DFT results

Within SevenNet-l3i5 (machine-learned potential), BeCdSeTe (Amm2) is found to have a cell volume per atom of 23.3 Å³ per atom.
Within r²SCAN+D3(BJ), orthorhombic Se2Si is found to have a length of lattice vector a of 5.947 Å, a b-axis length of 9.666 Å, a c lattice constant of 5.839 Å, a D_calc of 3.681 g cm⁻³, a mean nearest-neighbour distance of 2.280 Å and a minimum first-shell coordination distance d_min of Si of 2.280 Å. When it is measured, a = 5.998, b = 9.669, c = 5.851 Å (diffraction, on the paper's own axes) and the density is 3.65 g/cm³.
An atomically thin sheet of PtS4Sn (uniaxial Δa/a0 = +3%, with a the shortest lattice vector) was studied in HSE06, where its electron affinity (EA) equals 4.70 eV.
Within MACE-MPA-0 (machine-learned potential), InLiO (P-42m) is found to have a ΔEf of -1.07 eV/atom.